Crystal, Space group, System, Theory, Result, lab value
Sr8Cu16O15S, Fmm2, -, HSE, formation enthalpy -1.41 eV/atom, -
Sr3Ta6Si4O26, P-62m, -, r²SCAN, mass per unit volume 5.91 g cm⁻³; energy above the convex hull of competing phases 5 meV per atom; crystal binding energy relative to isolated atoms 6.94 eV/atom, -
Ag7CuZn16B8O32, I-42m, -, r²SCANh, formation enthalpy -1.67 eV/atom, -
ordered Hf0.75Ti0.25V2, Cm, (2 0 -3)-oriented surface, r²SCAN, surface energy per unit area 2.11 J m⁻², -
ordered BeSn0.5Ge0.5As2, I-4, -, HSE, computed smallest valence-to-conduction band separation at the same k-point 1.61 eV; computed band gap with SOC 1.18 eV, -
Co2TaGa, Fm-3m, spin-unpolarized, r²SCAN, volume 12.7 Å³/atom, Co2TaGa (Fm-3m): volume 12.99 Å³/atom (diffraction)
Hf14ZrReO32, P1, -, r²SCAN, maximum local magnetic moment 1.40 Bohr magnetons; magnetisation μ0M 0.06 T, -
orthorhombic Bi2SiO5, Cmc2_1, -, G0W0@r²SCAN (with r²SCAN's spin-orbit coupling added), computed spin-orbit-corrected G0W0 minimum direct gap 4.25 eV; computed offset of the smallest direct gap above the band gap in G0W0 with SOC 0.10 eV, -
Mg2AsN3, Cmc2_1, -, HSE, computed band gap 4.10 eV, -
BaAuSn3, I4mm, -, r²SCAN, volume 28.6 Å³/atom, "volume 27.75 Å³/atom (293 K, diffraction)"
Rb8Li8Mg7TiO16, P1, -, r²SCAN, modulus of rigidity 26 GPa; Young modulus 67 GPa, -
hcp Cd, -, (0001)-oriented surface, r²SCAN, surface energy per unit area 0.30 J m⁻², Cd (phase not stated): mean surface energy 0.67 J/m² (573 K)
CaGe4O9, P321, -, r²SCAN, mass per unit volume 4.60 g cm⁻³; energy above the convex hull of competing phases 54 meV per atom; crystal binding energy relative to isolated atoms 5.11 eV/atom, CaGe4O9 (hexagonal): density 4.61 g/cm³
ZrMnFe, Amm2, (0 1 1)-oriented surface, r²SCAN, surface energy per unit area 2.12 J m⁻², -
RuPt3, P4/mmm, "(102) surface, slab: large", r²SCAN, hydrogen adsorption energy calculated with the r²SCAN functional -0.57 eV; sulfur adsorption energy calculated with the r²SCAN functional -2.353 eV; E_ads(H) − E_ads(S) (r2SCAN) 1.78 eV, -
Mg2VO3, P-3m1, (10-12)-oriented surface, r²SCAN, r2SCAN-calculated energy of nondissociative adsorption of H2O -0.72 eV, -